CsO [Immm, no. 71], ε_biax = +2% in the (100) plane / PBEsol / E(ε) − E(0): 2.216 meV/atom / average in-plane stress (tensile positive): 0.792 GPa
Ca3SiO [Pm-3m, no. 221] / PBEsol / volume per atom: 20.2 Å^3/atom [expt.: Ca3SiO (Pnma): volume = 20.98 Å³/atom (diffraction)]
TiN [Fm-3m], on the lattice of VN / r2SCAN / ⟨d_NN⟩: 2.053 angstrom / ⟨d⟩ from the Ti site to its 6 NNs: 2.053 angstrom
HfNb2MoN4 [P2/m], +3% biaxial strain in the (001) plane, other dimensions held / PBEsol / ⟨d_NN⟩: 2.246 angstrom / shortest center-to-vertex distance in the Nb coordination polyhedron: 2.247 angstrom / distance from niobium to the furthest atom in its first coordination sphere: 2.263 angstrom
ScGe2SbS5, two-dimensional structure / AM05 (remark: doubtful) / IP: 5.25 eV
WCo2Al [P4/mmm, no. 123] / r2SCAN / softest optical mode frequency at q = 0 (negative if unstable): 154.2 cm^-1
CdZnTe2 [R3m, no. 160], under 2 GPa pressure / bond-order (force field) / softest optical mode frequency at q = 0 (negative if unstable): 61.99 cm^-1
TiSiC2 [P63mc, no. 186] / PET-OMat-S (machine-learned potential) / volume per atom: 11.9 Å^3/atom
LaNi2Si2 [I4/mmm, no. 139] / PBEsol / near-Fermi-level density of states (DOS, window half-width ≈ 0.2 eV): 0.759 states/eV per atom
CoZnTe2 [P-4m2, no. 115], (001)-plane biaxial strain: +3%, cell clamped out of plane / B3LYP / calculated VBM–CBM gap: 2.40 eV
PdCoSe2 [R-3m] / PBEsol (remark: doubtful: it includes the strain energy of another functional's geometry) / heat of formation: -0.15 eV atom⁻¹
ZrS2, two-dimensional structure / rSCAN / IP: 6.72 eV
GeSSe, two-dimensional structure / HSEsol (remark: doubtful) / IP: 6.58 eV
FeCoPdCu [Pmmm, no. 47], ε_biax = -1.5% in the (001) plane / PBEsol / volume per atom: 11.9 Å^3/atom
HfTiSi2C4 [P3m1, no. 156], ε_biax = +1.5% in the (0001) plane / PBE / ε_zz (z normal to the (0001) plane): -0.786 %
Ni6AlBi [Pmm2] / LDA / heat of formation: -0.09 eV atom⁻¹
TaRuIrCo [Pmmm, no. 47], uniaxial strain ∥ [100]: +1.6% / WC / calculated VBM–CBM gap: 0.00 eV
In3ScO6 [R3, no. 146] / SevenNet-0 (machine-learned potential) / volume per atom: 13.0 Å^3/atom
NbW2MoSi8 [P2/m] / LDA / near-Fermi-level density of states (DOS, window half-width ≈ 0.4 eV): 0.213 states/eV per atom
WV3O8 [Pmmm] / PBE / magnetization M: 0.35 μ_B/atom
InGa7Se7S [P3m1, no. 156], shear strain of +0.75% between the [1-100] and [0001] directions / HSE06@PBE / calculated lowest direct band-gap energy E_dir: 1.611 eV
Y2Sc3AlN6 [Cm, no. 8] / PBEsol / calculated VBM–CBM gap: 0.24 eV
hexagonal diamond Sn / LDA / volume per atom: 34.3 Å^3/atom [expt.: Sn (I41/amd): volume = 27.05 Å³/atom (diffraction)]
Li3AsO4 [Pmn21], +1.5% biaxial strain in the (001) plane / PET-OMAD-S (machine-learned potential) / volume per atom: 10.8 Å^3/atom
Gd2O3 [P6/mmm, no. 191] / rigid-ion Morse (force field) / structural energy difference relative to the P-3m1 form: 80.91 meV/atom
RbKS3 [Cmc21, no. 36] / LDA (remark: doubtful: it includes the strain energy of another functional's geometry) / heat of formation: -0.93 eV atom⁻¹
calcite-type MnCO3 / PBEsol / lattice parameter a: 4.746 angstrom / unit-cell parameter c: 15.40 angstrom / D_calc: 3.813 g/cc / ⟨d_NN⟩: 1.468 angstrom / shortest center-to-vertex distance in the Mn coordination polyhedron: 2.165 angstrom / distance from manganese to the furthest atom in its first coordination sphere: 2.165 angstrom [expt.: a = 4.777, c = 15.66 Å (rhodochrosite, synthetic), density = 3.7 g/cm³ (hexagonal, 298 K)]
MgZnO2 [P3m1, no. 156], ε_biax = +0.5% in the (0001) plane / WC / calculated VBM–CBM gap: 1.63 eV [expt.: Mg0.5Zn0.5O (alloy): band gap = 4.5 eV (film)]
MgZnCl4 [C2/m, no. 12], (100)-plane biaxial strain: +1.6%, cell clamped out of plane / MACE-MPA-0+D3(BJ) (machine-learned potential) / E(ε) − E(0): 3.413 meV/atom / average in-plane stress (tensile positive): 1.536 GPa
Ga3AlP3As [Cm], +3% biaxial strain in the (010) plane, other dimensions held / GFN1-xTB (tight binding) / E(ε) − E(0): 18.68 meV/atom / average in-plane stress (tensile positive): 4.162 GPa
BaSrHfSnO6 [Pmmm, no. 47], uniaxial strain ∥ [010]: +1.6% / r2SCAN / lattice parameter a: 4.122 angstrom / b-axis lattice constant: 5.904 angstrom / unit-cell parameter c: 5.797 angstrom / D_calc: 7.275 g/cc / ⟨d_NN⟩: 2.228 angstrom / distance from oxygen to the furthest atom in its first coordination sphere: 2.077 angstrom
MgZnS2 [R-3m, no. 166], constrained to the MgZnSe2 lattice / vdW-DF-C09 / calculated lowest direct band-gap energy E_dir: 1.333 eV